{"compound": "rock salt SnSe", "system": "Te(Sn), 1 of 16 replaced", "method": "r²SCAN", "lattice constant a [Å]": 6.020, "mean distance from the doped site to its 6 nearest neighbours [Å]": 3.136, "change in volume per atom [%]": -0.095}
{"compound": "ScRh2Pt", "space_group": "P4/mmm", "system": "Ag(Rh), 12.5% Ag-doped", "method": "r²SCAN", "lattice constant a [Å]": 3.953, "lattice constant c [Å]": 3.920, "mean distance from the doped site to its 12 nearest neighbours [Å]": 2.817, "change in volume per atom [%]": 1.497}
{"compound": "hexagonal WSi2", "space_group": "P6222", "system": "Sc(W), 1 of 9 replaced", "method": "r²SCAN", "lattice constant a [Å]": 4.646, "lattice constant c [Å]": 6.540, "mean distance from the doped site to its 10 nearest neighbours [Å]": 2.651, "change in volume per atom [%]": 1.725}
{"compound": "Ag2Al7", "space_group": "P-31m", "method": "r²SCAN", "lattice constant a [Å]": 5.003, "lattice constant c [Å]": 6.743, "density [g/cm³]": 4.597, "mean distance to the nearest neighbour [Å]": 2.780, "shortest distance between two atoms [Å]": 2.761}
{"compound": "FePt3", "space_group": "P4/mmm", "system": "Co(Pt) (site 2 of 2), 1 of 24 replaced", "method": "r²SCAN", "lattice constant a [Å]": 3.895, "lattice constant c [Å]": 3.835, "mean distance from the doped site to its 12 nearest neighbours [Å]": 2.701, "change in volume per atom [%]": -0.730}
{"compound": "LaMnGe", "space_group": "P4/nmm", "method": "GGA-PBEsol", "lattice constant a [Å]": 4.062, "lattice constant c [Å]": 7.422, "lab value": "a = 4.254 Å"}
{"compound": "Na2TcI6", "space_group": "R-3", "method": "r2SCAN+rVV10", "lattice constant a [Å]": 7.501, "lattice constant c [Å]": 18.84}
{"compound": "Hg2ZnSTe2", "space_group": "P3m1", "system": "Al(Hg) (next to 4 Te), 1 of 8 replaced", "method": "GGA-PBEsol", "lattice constant a [Å]": 4.352, "lattice constant c [Å]": 10.60, "mean distance from the doped site to its 4 nearest neighbours [Å]": 2.642, "change in volume per atom [%]": -0.540}
{"compound": "VWTaC3", "space_group": "P3m1", "system": "Sn(V), 1 of 4 replaced", "method": "r²SCAN", "lattice constant a [Å]": 3.111, "lattice constant c [Å]": 7.564, "mean distance from the doped site to its 6 nearest neighbours [Å]": 2.219, "change in volume per atom [%]": 3.860}
{"compound": "antiperovskite Sr3SnO", "space_group": "Pm-3m", "system": "K substituting for Sr, 1 in 21", "method": "r²SCAN", "lattice constant a [Å]": 5.150, "mean distance from the doped site to its 2 nearest neighbours [Å]": 2.719, "change in volume per atom [%]": 0.224}
{"compound": "Gd3CI3", "space_group": "P21/m", "system": "Zr(Gd) (3-fold site), 1 of 12 replaced", "method": "GGA-PBEsol", "lattice constant a [Å]": 8.528, "lattice constant b [Å]": 3.858, "lattice constant c [Å]": 11.61, "mean distance from the doped site to its 3 nearest neighbours [Å]": 2.385, "change in volume per atom [%]": -1.247}
{"compound": "Ca3SiO", "space_group": "Imma", "system": "K(Ca) (11-fold site), 1 of 18 replaced", "method": "r²SCAN", "lattice constant a [Å]": 6.653, "lattice constant b [Å]": 9.469, "lattice constant c [Å]": 6.664, "mean distance from the doped site to its 2 nearest neighbours [Å]": 2.514, "change in volume per atom [%]": 1.216}
{"compound": "LaY2AlC", "space_group": "P2/m", "system": "Ba substituting for La, 1 in 6", "method": "r²SCAN", "lattice constant a [Å]": 4.939, "lattice constant b [Å]": 4.938, "lattice constant c [Å]": 5.223, "mean distance from the doped site to its 2 nearest neighbours [Å]": 2.780, "change in volume per atom [%]": 1.260}
{"compound": "Rb19BaCu4Sb8", "space_group": "Cm", "method": "GGA-PBEsol", "lattice constant a [Å]": 20.18, "lattice constant b [Å]": 12.21, "lattice constant c [Å]": 12.06}
{"compound": "Ga6PAs4Sb", "space_group": "Pmm2", "method": "r²SCAN", "lattice constant a [Å]": 4.041, "lattice constant b [Å]": 4.041, "lattice constant c [Å]": 17.09}
{"compound": "Cs4AuHCl2", "space_group": "P2/m", "system": "I(Cl) (site 1 of 2), 1 of 8 replaced", "method": "HSE", "lattice constant a [Å]": 8.704, "lattice constant b [Å]": 4.992, "lattice constant c [Å]": 8.670, "mean distance from the doped site to its 6 nearest neighbours [Å]": 3.822, "change in volume per atom [%]": 1.747}
{"compound": "anti-K2NiF4-type Ca4Bi2O", "system": "Cl(O), 1 of 5 replaced", "method": "r²SCAN", "lattice constant a [Å]": 4.798, "lattice constant c [Å]": 16.70, "mean distance from the doped site to its 4 nearest neighbours [Å]": 2.657, "change in volume per atom [%]": 3.828}
{"compound": "AuSnSb", "space_group": "P3m1", "method": "r²SCAN", "lattice constant a [Å]": 4.132, "lattice constant c [Å]": 5.074}
{"compound": "Nb4O5", "space_group": "P42/nmc", "method": "r²SCAN", "lattice constant a [Å]": 6.662, "lattice constant c [Å]": 4.810, "lab value": "a = 6.651, c = 4.814 Å (diffraction)"}
{"compound": "ScZn3GaO6", "space_group": "R3m", "method": "r²SCAN", "lattice constant a [Å]": 3.256, "lattice constant c [Å]": 41.27}
{"compound": "Pd3Nb6S17Br", "space_group": "Cm", "method": "r2SCAN+D3(BJ)", "lattice constant a [Å]": 11.97, "lattice constant b [Å]": 9.876, "lattice constant c [Å]": 10.07}
{"compound": "TiFeTe", "space_group": "F-43m", "method": "r²SCAN", "lattice constant a [Å]": 5.844}
{"compound": "Sr2Pd3ZnSi4", "space_group": "P-4m2", "system": "As(Si) (site 2 of 3), 25% As-doped", "method": "r²SCAN", "lattice constant a [Å]": 4.339, "lattice constant c [Å]": 10.12, "mean distance from the doped site to its 4 nearest neighbours [Å]": 2.522, "change in volume per atom [%]": 2.706}
{"compound": "Fe8Co5Ni3", "space_group": "P4mm", "method": "r²SCAN", "lattice constant a [Å]": 2.872, "lattice constant c [Å]": 22.22}